DFT results

- HfZr2S3Se3 in Cm: TASK (remark: doubtful) mean electron mass 0.65 m_e
- Ca2NbN3 in C2/c, #15: SevenNet-0 (machine-learned potential) shear modulus (Hill average) 41.49 GPa, Young's modulus (Hill average) 111.0 GPa, Poisson's ratio (Hill average) 0.337, longitudinal speed of sound in a polycrystal 6.685 km/s, transverse speed of sound in a polycrystal 3.314 km/s, elastic Debye temperature 441.7 K
- HfZrS2Se2 in C2/m, sheet, 2 layers: optB88-vdW electron affinity 5.39 eV
- HfTiN in P3m1, #156: PBEsol (remark: without LO-TO splitting) top optical phonon 547 cm-1
- RuAl2 in Fddd, #70, Tl substitutional on Al (TlAl), with 6.25% thallium: evGW0@r2SCAN calculated widest gap near the Fermi level 1.056 eV, calculated gap between filled and empty levels 1.056 eV; vs lab value: undoped RuAl2 (Fddd): band gap = 0.3 eV (polycrystal, 95% dense, Arrhenius fit of resistivity above 500 K)
- MnNiF6 in R-3, #148: r2SCAN lattice constant a 4.904 Å, lattice constant c 13.15 Å, density 4.140 g/cm³, mean distance to the nearest neighbour 1.836 Å, shortest distance between two atoms 1.816 Å; vs lab value: a = 4.91, c = 13.17 Å (LiSbF6 type)
- Mg6In2Ga in P-62m, (10-10) surface, 6.9 Å film: LDA calculated band gap 0.00 eV
- Ti3VC2Sb2 in P3m1, #156: r2SCAN lattice constant a 3.235 Å, lattice constant c 12.84 Å, density 6.595 g/cm³, mean distance to the nearest neighbour 2.309 Å, shortest distance between two atoms 2.099 Å
- NaAlI4 in I-4, #82: HISS+SOC (remark: doubtful) hole mass (harmonic mean over directions) 2.114 m_e
- Y2Pt in Pnma, #62, Pd substitutional on Pt (PdPt), substitution level 1/8: MACE-MPA-0 (machine-learned potential) substitution energy 0.91 eV
- MgFeF4 in C2/c, (001) surface, 3.6 Å film: BEEF-vdW (remark: doubtful: it includes the strain energy of another functional's geometry) surface energy 0.49 J/m2
- Cs2PbBr4 in C2/m, (100) surface, 6.2 Å film: PBEsol surface energy 0.15 J/m2
- In6P2As3Sb in P2/m, neutral P vacancy, 24-atom cell: r2SCAN-L density of states within about 0.4 eV of the Fermi level 0.347 states/eV per atom
- TiBi2(010) slab in Fddd, #70, 10.1 Å thick film: mTASK density of states within about 0.2 eV of the Fermi level 0.542 states/eV per atom
- PdNi3GeSi in P3m1, #156: vdW-DF-cx (remark: doubtful: it includes the strain energy of another functional's geometry) energy of formation -0.44 eV/atom
- NpB12(001) slab in Fm-3m, #225, 11.1 Å thick film: LDA (remark: doubtful: it includes the strain energy of another functional's geometry) surface energy 4.16 J/m2
- Zn2HfO4 in C2/m, Ga substituting for Zn, 1 in 10: vdW-DF3-opt1 (remark: doubtful: it includes the strain energy of another functional's geometry) substitution energy 0.94 eV
- Nb2Co3Sn in P63/mmc, #194: PBEsol volume 13.9 Å³/atom
- Sr5Si4, film with its surfaces parallel to the (010) planes, t ≈ 7 Å, outermost Sr atoms replaced with Ca: PBEsol calculated band gap 0.00 eV
- Y3Co(100) slab in Pnma, #62, 3.4 Å thick film: PBEsol surface energy 1.24 J/m2
- CuAl2-type Cr2B, Cl substitutional on B (ClB), with 25% chlorine: r2SCAN lattice constant a 5.150 Å, lattice constant c 4.397 Å, mean distance from the doped site to its 10 nearest neighbours 2.254 Å
- SnPt3Se8 in P-3m1, #164: LDA density of states within about 0.4 eV of the Fermi level 0.212 states/eV per atom
- Nb, substitutional Fe (FeNb), substitution level 1/32: LDA density of states within about 0.4 eV of the Fermi level 1.338 states/eV per atom
- CuIn in I4/m, (100) surface, 14.1 Å film: r2SCAN+SOC work function 4.20 eV
- Ta2CN(11-20) slab in P-6m2, #187, 5.9 Å thick film: PBEsol density of states within about 0.2 eV of the Fermi level 0.632 states/eV per atom
- AgCuCdSiS4 in I-4, Tl substituting for Cd, 1 in 4: HSE06 calculated widest gap near the Fermi level 0.386 eV, calculated gap between filled and empty levels 0.000 eV
- HfTiBi in Pnma, neutral Bi vacancy, 24-atom cell: HSE06 density of states within about 0.4 eV of the Fermi level 0.583 states/eV per atom
- BaAuBiSe3 in P21/m, #11: SCAN+rVV10 (remark: doubtful: it includes the strain energy of another functional's geometry) energy of formation -0.87 eV/atom
- Cd5Hg3Te8 in P-4, #81: PET-OMat-S (machine-learned potential) shear modulus (Hill average) 13.17 GPa, Young's modulus (Hill average) 34.91 GPa, elastic constant C11 43.42 GPa, elastic constant C12 28.27 GPa, elastic constant C13 28.16 GPa, elastic constant C33 43.47 GPa
- Cd2SSe in Pmmn, #59: r2SCAN+rVV10 calculated smallest direct gap 0.360 eV
- Ti3Pt2PdZn2Al in Amm2, #38, neutral Pt vacancy defect (VPt), 27-atom simulation cell: LDA density of states within about 0.4 eV of the Fermi level 0.777 states/eV per atom
- Hf3Zr4N7 in R3, P substituting for N (site 2 of 3), 1 in 14: PBEsol density of states within about 0.4 eV of the Fermi level 0.338 states/eV per atom